With HISS, we obtain for thallium bismuth telluride (TlBiTe2) (space group R-3m) (lattice parameters and atomic positions from r2SCAN+rVV10) a computed energy band gap of 0.75 eV.
Calculations on orthorhombic antimony(III) sulfide with BLYP (remark: it relaxed far from the starting structure; from a calculation that gave no moduli) yield an elastic constant C11 of 1.7 GPa, an elastic constant C12 of 1.4 GPa, an elastic constant C13 of 1.4 GPa, an elastic constant C33 of 10.9 GPa, an elastic constant C44 of 12.5 GPa and an elastic constant C66 of -1.2 GPa.
Calculations on YB6 (space group Pm-3m) with RPBE yield a lattice parameter a of 4.125 Å. As measured, YB6 (Pm-3m) has a = 4.102 Å (CaB6 type, single crystal, X-ray diffraction).
With optB88-vdW, we obtain for Bi2Mo2O9 (space group P21/c) a computed energy band gap of 2.66 eV. Measurements on Bi2Mo2O9 (P21/c) find an optical gap of 2.7 eV (direct transition assumed, diffuse reflectance Tauc plot).
With MS2, we obtain for monoclinic germanium phosphide a computed direct gap E_g^dir of 1.61 eV. In experiments on it, the band gap is 0.9 eV.
With MS2, we obtain for c-zirconium(IV) nitride (space group I-43d) a computed direct gap E_g^dir of 0.95 eV. Measurements on it find a band gap of 1.6 eV (cubic Th3P4 type, direct; spectroscopy combined with theory, soft X-ray spectroscopy).
Calculations on manganese(II) tungstate (MnWO4) (space group P2/c) with PET-OMat, Reuss's bound at 300 K, on a structure that the potential relaxed and DFT didn't yield a bulk modulus of 120 GPa. In the lab, it shows a bulk modulus of 131 GPa (single crystal, high-pressure single-crystal diffraction of Macavei and Schulz).
With revPBE, we obtain for F12H24N6O12S3Sb4 (space group P3) (remark: it relaxed far from the starting structure) an ion-clamped dielectric constant of 2.15.
With PBE+D3, we obtain for huntite-type yttrium aluminum borate a sound velocity, longitudinal of 9.12 km/s, a transverse sound speed c_T of 4.81 km/s and a Debye temperature of 756 K. In the lab, it shows a Debye temperature of 820 K (calorimetric, approximate, from specific heat at 1.5-25 K).
With GGA-PBE, we obtain for spinel nickel chromite (space group Fd-3m) a Ni spin moment of 1.27 Bohr magnetons and a Cr spin moment of 2.29 Bohr magnetons. When NiCr2O4 (Fddd) is measured, the ordered moment is 1.83 μB (for Ni, 2 K, neutron powder diffraction) and the ordered moment is 1.49 μB (for Cr, 2 K, neutron powder diffraction).
Calculations on EuKPSe4 (space group P2_1/m) with PBE+D3 (remark: in its own antiferromagnetic order) yield a magnetic moment of 0.00 Bohr magnetons per atom.
With BEEF-vdW, with its ensemble's spread, we obtain for mercurous sulphate (Hg2SO4) (space group P2/c) a formation energy from the elements of -0.88 eV per atom. In the lab, it shows a formation enthalpy of -743.09 kJ/mol (298 K).
Calculations on B6O (space group R-3m) with revTPSS yield a mean atomic volume of 7.3 A^3/atom. In experiments on it, the volume is 7.34 Å³/atom (diffraction).
Calculations on Sm2Ti2O5S2 (space group I4/mmm) with AM05 yield a lattice parameter a of 3.803 Å and a c lattice constant of 22.867 Å. In experiments on Sm2Ti2O5S2 (I4/mmm), a = 3.819, c = 22.964 Å (diffraction).
Calculations on CuAu-I-type platinum manganese with BEEF-vdW yield a formation energy from the elements of -0.56 eV per atom.
Calculations on Y2Fe14B (space group P42/mnm) with revPBE yield a magnetic moment of 1.84 Bohr magnetons per atom. Experiment gives it a saturation moment per atom of 1.85 μB (tetragonal, 4.2 K).
Calculations on scheelite-type BaWO4 (space group I41/a) (on the r2SCAN structure) with HSE yield a computed energy band gap of 6.33 eV.
With B3LYP, we obtain for rhombohedral Bi2Se3 (space group R-3m) (remark: it relaxed far from the starting structure) a computed energy band gap of 1.72 eV. Experimentally, Bi2Se3 (R-3m) has a band gap of 0.27 eV (tetradymite, 298 K).
With HSE, we obtain for BaCuNd2O5 (space group P4/mbm) (at the r2SCAN+D4 geometry) (remark: on the structure from r²SCAN+D4) an ion-clamped dielectric constant of 4.44.
Calculations on hexagonal GePd2 with PBE0 yield a mean atomic volume of 14.9 A^3/atom.
Calculations on PrPt2 (space group Fd-3m) with r²SCANh yield a formation energy from the elements of -1.17 eV per atom.
Calculations on half-Heusler CoHfSb with revPBE+D3 yield a bulk modulus of 156 GPa.
With GGA-PBEsol, we obtain for cobalt niobate (CoNb2O6) (space group Pbcn) a computed energy band gap of 0.00 eV.
With DFT-LDA, we obtain for terbium tetraboride (TbB4) (space group P4/mbm) a formation energy from the elements of -0.64 eV per atom.